Calculated properties

* GeSb₂SeTe₃ [Pm, No. 6], -1% biaxial strain in the (001) plane: LDA calculated E_g (direct) 0.280 eV
* TaPd₆Bi [P4/mmm, No. 123]: PBEsol elastic stiffness coefficient c33 228.3 GPa, elastic stiffness coefficient c44 40.17 GPa, ν_VRH 0.366, aggregate compressional wave velocity V_P 4.288 km/s, transverse wave speed c_T in a polycrystalline solid 1.971 km/s, Debye characteristic temperature from elastic data 262.6 K
* ordered Hf₀.₅Zr₀.₅Zn₂ [Immm, No. 71]: MACE-MPA-0 (machine-learned potential) (remark: without LO-TO splitting) top zone-centre optical mode 225 cm-1
* ordered AgInTe₁.₅Se₀.₅ [Pc, No. 7]: PET-OMAD-S (machine-learned potential) formation enthalpy -0.2 eV per atom
* chalcopyrite ZnGeAs₂ [I-42d, No. 122], +3% biaxial strain in the (100) plane: r2SCAN total energy per atom referenced to zero strain 13.65 meV atom⁻¹, average in-plane stress (tensile positive) 3.110 GPa
* Hf₃Fe₂Ni [P4/mmm, No. 123]: PBEsol volume 15 Å³/atom
* Ni₃Ag₂Al [C2/m, No. 12]: r2SCAN volume 13 Å³/atom
* VCrP [P-62m, No. 189]: HSE06 (remark: doubtful: it includes the strain energy of another functional's geometry) formation enthalpy -0.4 eV per atom
* HfPdPb [F-43m]: MACE-MPA-0 (machine-learned potential) aggregate compressional wave velocity V_P 3.631 km/s, transverse wave speed c_T in a polycrystalline solid 1.822 km/s, Debye characteristic temperature from elastic data 215.8 K
* InGe₂ [I4/mmm, No. 139]: LDA (VWN) calculated electronic band gap 0.0 eV
* Bi2Se [P-3m1]: LDA (remark: doubtful: it includes the strain energy of another functional's geometry) formation enthalpy -0.2 eV per atom
* Pb₃SSe₂ [P-3m1, No. 164], +0.75% biaxial strain in the (0001) plane: PBEsol minimum optical phonon frequency ω_min at the Γ point (imaginary modes negative) 43.98 cm-1
* Ni₆CuAgAl₄ [I4/mmm, No. 139]: PBEsol elastic stiffness coefficient c33 185.5 GPa, elastic stiffness coefficient c44 120.5 GPa, ν_VRH 0.364, aggregate compressional wave velocity V_P 5.734 km/s, transverse wave speed c_T in a polycrystalline solid 2.652 km/s, Debye characteristic temperature from elastic data 390.0 K
* C4H9PO4Se [Pc], at 2 GPa: DD-r²SCANH calculated electronic band gap 6.5 eV
* ordered MgZnSi₀.₅Ge₀.₅O₄ [Cm, No. 8], at 16 GPa: TPSS electron band mass 0.33 mₑ
* C₅H₁₀N₂O₇P₂ [P-1, No. 2], at 2 GPa: rVV10 (remark: doubtful) orientationally averaged effective hole mass (harmonic average) 3.358 mₑ
* In3NP2 [P3m1]: PET-OMat-S (machine-learned potential) Voigt–Reuss–Hill shear modulus 31.75 GPa, aggregate Young's modulus Y (VRH) 82.50 GPa, elastic stiffness coefficient c11 111.9 GPa, elastic stiffness coefficient c12 44.36 GPa, elastic stiffness coefficient c13 41.87 GPa, elastic stiffness coefficient c33 139.2 GPa
* NaCdI₃ [R-3, No. 148], +2% biaxial strain in the (0001) plane, other dimensions held: vdW-DF2 orientationally averaged effective hole mass (harmonic average) 1.699 mₑ, total energy per atom referenced to zero strain 3.353 meV atom⁻¹, average in-plane stress (tensile positive) 0.748 GPa
* Co₁₁Si₅ [Pm-3m, No. 221]: PBEsol minimum optical phonon frequency ω_min at the Γ point (imaginary modes negative) 81.72 cm-1
* ordered RuAsTe₀.₅Se₀.₅ [P-1, No. 2], at 4 GPa: r²SCAN0 calculated E_g (direct) 2.673 eV
* CSe₂ [P4₂/mnm, No. 136]: PBEsol+D3 (remark: doubtful) orientationally averaged effective hole mass (harmonic average) 0.924 mₑ
* SrPdH₆ [R-3m, No. 166]: MACE-MPA-0+D3(BJ) (machine-learned potential) (remark: without LO-TO splitting) top zone-centre optical mode 1902 cm-1
* Al₂SnS [I-42d, No. 122]: SevenNet-0 (machine-learned potential) Voigt–Reuss–Hill shear modulus 12.18 GPa, aggregate Young's modulus Y (VRH) 34.27 GPa, elastic stiffness coefficient c11 74.46 GPa, elastic stiffness coefficient c12 60.71 GPa, elastic stiffness coefficient c13 53.51 GPa, elastic stiffness coefficient c33 67.59 GPa
* α-AgGaO₂: PBEsol volume 12 Å³/atom; vs lab value: AgGaO2 (Pna21): volume = 13.59 Å³/atom (293 K, diffraction)